Computed values

## Li2GeF6 (space group #136)
HSE06 results
formation energy: -2.9 eV per atom

## ordered Mg0.25Hg0.75Te (space group #215)
r2SCAN+rVV10 results
formation energy: -0.4 eV per atom

## Mg16Zr32CN16 (space group R3m), no spin
r2SCAN results
formation energy: -1.0 eV per atom

## Mn13Fe2 (space group #12)
r2SCAN results
formation energy: 0.0 eV per atom

## Ra3CaO4 (space group #12)
r2SCAN results
formation energy: -2.6 eV per atom

## ordered Hf0.5Ti2.5C2 (space group #12)
PBEsol results
formation energy: -0.8 eV per atom

## Ir4Sn5 (space group #116)
r2SCAN+rVV10 results
formation energy: -0.2 eV per atom

## Hf3Be2B4 (space group #12)
r2SCAN results
formation energy: -0.8 eV per atom

## La4Mg3In (space group #166)
r2SCAN results
formation energy: -0.3 eV per atom

## tetragonal GeS2 (space group #122)
r2SCAN+rVV10 results
formation energy: -0.4 eV per atom
experimental value: GeS2 (P21/c): formation enthalpy -125 kJ/mol (at 298 K, by fluorine bomb calorimetry)

## CrVO4-type InPO4
r2SCAN results
formation energy: -2.3 eV per atom

## Cu2BeGeS4 (space group #82)
r2SCAN results
formation energy: -0.6 eV per atom

## YNiGa4 (space group Cmcm)
r2SCAN results
formation energy: -0.6 eV per atom

## WTe3O12 (space group #2)
r2SCAN results
formation energy: -1.3 eV per atom

## paratellurite (TeO2)
r2SCAN+U+rVV10 results
formation energy: -1.2 eV per atom
experimental value: formation enthalpy -77.3 kcal/mol, or -1.12 eV/atom (298 K)

## KAg3TiTe4 (space group P-43m)
r2SCAN+rVV10 results
formation energy: -0.5 eV per atom